ordered VSe$_{0.25}$S$_{0.75}$Te (Cm, #8) by rev-vdW-DF2 -> mean atomic volume 21.2 Å³ per atom
NiCo$_2$Ga$_3$ (P4/mmm, #123) by DFT (PBEsol) -> mean atomic volume 11.6 Å³ per atom
SnHg3S4 (I-42m) by DFT (PBEsol) -> mean atomic volume 27.2 Å³ per atom
Sr3Fe2O5 (Cmmm) by DFT (r2SCAN) -> mean atomic volume 14.1 Å³ per atom
C$_{12}$H$_{16}$ZnN$_2$S$_8$ (C2/m, #12) by rVV10 -> mean atomic volume 13.2 Å³ per atom
Ca2SnO4 (Pbam), +3% biaxial strain in the (010) plane by PBEsol+D3(BJ) -> mean atomic volume 13.2 Å³ per atom; vs experiment: unstrained Ca2SnO4 (Pbam): volume = 13.02 Å³/atom (diffraction)
BaSrIn4O8 (P1) by MACE-MPA-0 (machine-learned potential) -> mean atomic volume 16.6 Å³ per atom
SnSeO (P3$_1$, #144), (0001) biaxial strain, ε = +0.5% by DFT (r2SCAN) -> mean atomic volume 25.5 Å³ per atom
Pd5ZnBi (P4/mmm) by DFT (PBEsol) -> mean atomic volume 16.7 Å³ per atom
HfTiSe4 (C2/c) by rVV10 -> mean atomic volume 24.2 Å³ per atom
MoO5P (C2/c) by N12 -> mean atomic volume 12.6 Å³ per atom; vs experiment: MoO5P (Cc): volume = 12.23 Å³/atom (300 K, diffraction)
Ga$_3$Y$_4$BN$_8$ (P3m1, #156) by DFT (r2SCAN) -> mean atomic volume 14.3 Å³ per atom
Mg$_2$Al$_2$Se$_5$ (P$\bar{3}$m1, #164), at p = 1 GPa by HSE06+D3 -> mean atomic volume 22.5 Å³ per atom
Nb$_2$MoRu$_4$Ag (P4/mmm, #123), (001) biaxial strain, ε = -2% by rMS-RPBEl -> mean atomic volume 15.2 Å³ per atom
SnTeS4 (P2/m) by PET-OMAD-S+D3(BJ) (machine-learned potential) -> mean atomic volume 21.6 Å³ per atom
ordered In$_{0.25}$Ga$_{0.75}$P (P$\bar{4}$m2, #115) by GFN1-xTB (tight binding) -> mean atomic volume 23.2 Å³ per atom
YCd$_3$ (Cmcm, #63), at p = 2 GPa by r2SCAN+SOC -> mean atomic volume 23.8 Å³ per atom; vs experiment: YCd3 (Cmcm) at ambient pressure: volume = 23.13 Å³/atom (diffraction)
Mg$_2$Ga$_2$S$_2$Se$_3$ (P$\bar{3}$m1, #164) by optPBE-vdW -> mean atomic volume 23.1 Å³ per atom
MgCrRh$_2$ (P4/mmm, #123) by r2SCAN-L -> mean atomic volume 14.3 Å³ per atom
ordered Zr$_{0.5}$Ti$_{0.5}$TaN$_2$ (Pmm2, #25), (001) biaxial strain, ε = -2% by PET-OMAD-S (machine-learned potential) -> mean atomic volume 10.2 Å³ per atom
AlSiSb (P3m1) by MACE-MPA-0 (machine-learned potential) -> mean atomic volume 26.6 Å³ per atom
hexagonal delafossite ScCuO$_2$, uniaxially strained by -0.75% along [0001] by DFT (r2SCAN) -> mean atomic volume 12.8 Å³ per atom; vs experiment: unstrained ScCuO2 (P63/mmc): volume = 12.74 Å³/atom (290 K, diffraction)
BaIrPb (P4/nmm, #129) by optB86b-vdW -> mean atomic volume 28.7 Å³ per atom
HfSc$_2$PdCu$_2$Zn$_3$ (Amm2, #38), (001) biaxial strain, ε = +0.75% by DFT (PBEsol) -> mean atomic volume 16.0 Å³ per atom
NbCo$_6$Ag$_5$ (Cmmm, #65) by SevenNet-l3i5 (machine-learned potential) -> mean atomic volume 14.6 Å³ per atom
Ba$_2$Ir$_3$O$_8$ (C2/m, #12) by DFT (PBEsol) -> mean atomic volume 14.9 Å³ per atom
Al$_2$Te$_3$ (I4$_1$md, #109), uniaxially strained by +1.2% along [110] by SG4 -> mean atomic volume 34.2 Å³ per atom
La2Cd2Ge (Cmcm), +0.75% uniaxial strain along [100] by DFT (PBEsol) -> mean atomic volume 27.3 Å³ per atom
CdO (P6$_3$/mmc, #194) by DFT (PBEsol) -> mean atomic volume 13.0 Å³ per atom; vs experiment: CdO (Fm-3m): volume = 12.95 Å³/atom (diffraction)
ordered Rb$_{0.5}$Li$_{1.5}$S (C2/m, #12), (100) biaxial strain, ε = +0.75% by DFT (r2SCAN) -> mean atomic volume 20.8 Å³ per atom
CO$_2$-III (Cmce, #64), at p = 4 GPa by DFT (LDA) -> mean atomic volume 10.2 Å³ per atom; vs experiment: CO2 (Pa-3) at ambient pressure: volume = 14.82 Å³/atom (150 K, diffraction)
Ba$_4$PtP (P2/m, #10) by SG4 -> mean atomic volume 45.8 Å³ per atom